formula; space group; case; theory; remark; result; experiment
MgCdZn₂O₄; P3m1; -; PBE0@PBE; -; calculated smallest direct gap 2.679 eV; -
Sn3ZnS4; P3m1; -; TPSS; -; hole mass (harmonic mean over directions) 0.473 m_e; -
Ti₄Co₅Ni; P4/mmm; -; RPBE; doubtful: it includes the strain energy of another functional's geometry; formation energy -0.3 eV/atom; -
TaCo6In; P63/mmc; -; PBE; -; "lattice constant a 5.237 Å; lattice constant c 8.489 Å"; -
Co₂Ti₂SiGe; P-6m2; at the lattice parameters of Co₂Ni₂SiGe; PBEsol; -; net magnetic moment 0.3 μB/atom; -
TiTaRuCo; P4mm; -; PBE; -; "density of states within about 0.2 eV of the Fermi level 0.689 states/eV per atom; mean Fermi velocity 3.000 10⁵ m/s; spin polarisation near the Fermi level 29.47 %; largest spin moment on one atom 1.299 μB; Drude plasma energy (mean over directions) 4.146 eV; Drude plasma energy (in the basal plane) 4.253 eV"; -
AlGaP2; P-4m2; -3% biaxial strain in the (001) plane; GFN1-xTB (tight binding); -; "energy relative to the unstrained cell 13.60 meV/atom; mean in-plane stress, positive in tension -3.439 GPa"; -
Tl3TaSe4; I-43m; -; PBE; -; "lowest optical phonon at the zone centre (negative if imaginary) 25.82 cm⁻¹; mean electronic relative permittivity 7.302; long-wavelength refractive index (mean over directions) 2.702; birefringence (extraordinary less ordinary index) 0.000"; -
MoP; P-6m2; -1% uniaxial strain along [11-20]; PBEsol; without LO-TO splitting; highest zone-center phonon frequency 415 cm-1; unstrained MoP (P-6m2): highest zone-centre phonon 409 cm⁻¹ (single crystal, Raman at room temperature)
GeSiCSn; P3m1; -; rSCAN; doubtful: it includes the strain energy of another functional's geometry; formation energy 0.4 eV/atom; -
SiGe; I-4m2; -; PBE; without LO-TO splitting; highest zone-center phonon frequency 460 cm-1; Si0.5Ge0.5 (diamond-type random alloy, Fd-3m): highest zone-centre phonon 490 cm⁻¹ (film, 300 K, Raman scattering)
Ba₂HfPbO₆; P4/mmm; +0.75% isotropic strain within the (001) plane; PBEsol; -; strain normal to the (001) plane -0.401 %; -
NbPdGe; P4/nmm; -; AM05; -; formation energy -0.3 eV/atom; -
MgPb; P4/mmm; (001) in-plane biaxial strain of +3.6%, no out-of-plane cell relaxation; LDA; -; "density of states within about 0.2 eV of the Fermi level 0.439 states/eV per atom; mean Fermi velocity 12.54 10⁵ m/s; mean in-plane stress, positive in tension 2.995 GPa"; -
AlIn₂GaO₆; R3; -; r2SCAN; -; volume 11 Å³/atom; -
Nb₂WCrN₄; Amm2; +2% isotropic strain within the (001) plane; PBEsol; -; "lattice constant a 2.927 Å; lattice constant b 5.705 Å; lattice constant c 9.780 Å; density 9.714 g/cm³; mean distance to the nearest neighbour 2.158 Å; shortest distance from N to its first shell of neighbours 2.147 Å"; -
La₅Mn₃In₂; I2₁3; -; PBE; -; volume 28 Å³/atom; -
V₃PdCu₃Mg; P4mm; at the lattice parameters of V₃PdCu₃Zn; revPBE; -; density of states within about 0.2 eV of the Fermi level 0.617 states/eV per atom; -
Ru2Rh; Cmcm; -2.4% uniaxial strain along [100], other dimensions held; r2SCAN; -; "mean distance to the nearest neighbour 2.633 Å; shortest distance from Rh to its first shell of neighbours 2.632 Å; longest distance from Rh to its first shell of neighbours 2.716 Å"; -
VSiC₂; P3m1; -; LDA; doubtful: it includes the strain energy of another functional's geometry; formation energy 0.1 eV/atom; -
AlB2N3; R32; at 2 GPa; r2SCAN+rVV10; -; calculated band gap 2.4 eV; -
NbRu2Al; Fm-3m; -; r2SCAN; -; bulk modulus 249 GPa; -
SnWO₅; Pmc2₁; -; HSE06@PBE; -; calculated band gap 3.3 eV; -
Fe5Ni; R-3m; +1.6% biaxial strain in the (11-20) plane; PBE; doubtful: the average over energy may be far from the value at the Fermi level itself, and can even change the other way; "density of states within about 0.2 eV of the Fermi level 0.949 states/eV per atom; spin polarisation near the Fermi level -50.42 %"; -